First-principles data

Within PBE, Mo3WSe2Te6 (space group Pmm2) (remark: doubtful: it includes the strain energy of another functional's geometry) is found to have a ΔH_f of -0.24 eV per atom.

Within LDA, the (110) surface of L10 MnGa (space group P4/mmm) (11.3 Å film) is found to have a magnetic moment of 1.41 μB/atom.

Within HSE06, a two-dimensional (2D) nanosheet of GeSb2Se2Te2 (space group R3m) (2 layers) (remark: doubtful: the step to a band edge, which was taken from another method's bands, may not hold here) is found to have an ionization potential of 4.77 eV.

Si2P2S (space group Cmc21) was studied in GLLB-SC, where its theoretical lowest direct band-gap energy E_dir equals 2.382 eV.

Within MACE-MPA-0 (machine-learned potential), NiCu4 (space group C2/m) is found to have a Voigt–Reuss–Hill shear modulus of 53.58 GPa and an isotropic Young's modulus in the Voigt–Reuss–Hill (VRH) scheme of 142.6 GPa.

Within PBE, an ordered Hf0.5Zr0.5C(010) slab (space group Pmmn) (9.3 Å film) (remark: doubtful: it includes the strain energy of another functional's geometry) is found to have an E_surf of 1.68 J m⁻².

The point defect v_W⁰ (next to 5 S and 1 Se) in W3S4Se2 (space group Cm) (27-atom cell, from the pure elements) was studied in PBE (remark: doubtful: it includes the strain energy of another functional's geometry), where its energy of formation equals 6.06 eV.

The point defect F_O (next to 3 Mg and 3 Zn) in ordered Mg0.75Zn0.25O (space group R-3m) (1 in 16) was studied in mBJ, where its theoretical maximum bandgap in the neighbourhood of the Fermi energy equals 4.290 eV and its theoretical energy gap between occupied and unoccupied states equals 0.000 eV.

Experimentally, GaSe (P-6m2) has an ionisation energy of 5.4 eV (ultraviolet photoemission in ultrahigh vacuum). Within PBE+D3(BJ), a two-dimensional (2D) nanosheet of 3R-gallium selenide (1 layer) is found to have an ionization potential of 5.84 eV.

Within PBEsol, a two-dimensional (2D) nanosheet of InSbSe3 is found to have a theoretical energy gap of 0.66 eV.

The point defect Sb_Te in a sheet of B2CTe (25% Sb) was studied in PBE, where its DOS within ~0.4 eV of E_F equals 0.199 states/eV per atom.

Within LDA, Cl substituting for Se in ThGeSe (space group I4/mmm) (25% Cl) is found to have a DOS within ~0.4 eV of E_F of 0.298 states/eV per atom.

ordered Hf0.5Zr0.5W2 (space group F-43m) was studied in r²SCAN, where its DOS within ~0.4 eV of E_F equals 0.437 states/eV per atom.

Within TPSS, a two-dimensional (2D) nanosheet of BiSb3SeSTe4 is found to have an ionization potential of 5.09 eV.

The point defect v_Ir⁰ in WTiIr2O8 (space group Immm) (24-atom cell) was studied in PBEsol, where its DOS within ~0.4 eV of E_F equals 0.367 states/eV per atom.

The (110) surface of cadmium pyrovanadate (Cd2V2O7) (space group C2/m) (16.6 Å film) was studied in PET-MAD-S 1.6 (machine-learned potential), where its E_surf equals 0.55 J m⁻².

Within PBEsol, the (001) surface of yttrium niobate (YNbO4) (space group P2/c) (7.9 Å film) is found to have an ionization potential of 7.21 eV.

Within HSE06, Bi substituting for Se in a sheet of SiSSe (1 in 12) is found to have a theoretical maximum bandgap in the neighbourhood of the Fermi energy of 0.817 eV, a theoretical energy gap between occupied and unoccupied states of 0.000 eV and a highest spin magnetic moment among all atomic sites of 0.165 Bohr magnetons.

a cubic boron arsenide(110) slab (11.8 Å film) was studied in revPBE (remark: doubtful: it includes the strain energy of another functional's geometry), where its E_surf equals 1.34 J m⁻².

Within PBEsol, O substituting for F in Li2F (space group P-3m1) (1 in 9) (remark: doubtful: it includes the strain energy of another functional's geometry) is found to have a substitutional energy of -0.07 eV.

The point defect Pb_Sc (site 2 of 2) in scandium(III) sulfide (Sc2S3) (space group Fddd) (1 in 16) was studied in PBEsol (remark: doubtful), where its M_tot per cell equals 0.251 Bohr magnetons and its highest spin magnetic moment among all atomic sites equals 0.037 Bohr magnetons.

a WMo2C3(11-20) slab (space group P-6m2) (5.8 Å film) was studied in r²SCAN, where its E_vac − E_F equals 4.41 eV.

Experimentally, NaBi (P4/mmm) has a = 4.9 Å (L1_0, face-centred tetragonal cell). Within PBEsol, CuAu-type NaBi is found to have a lattice parameter a of 3.400 angstrom and a lattice constant c of 4.811 angstrom.

When PtS2 (1T layered, P-3m1) is measured, the band gap is 1.03 eV (few layers, film, 3.8 nm, 77 K, STS). Within HSE03, a sheet of PtS2 (space group P-3m1) (2 layers) is found to have a theoretical energy gap of 1.32 eV.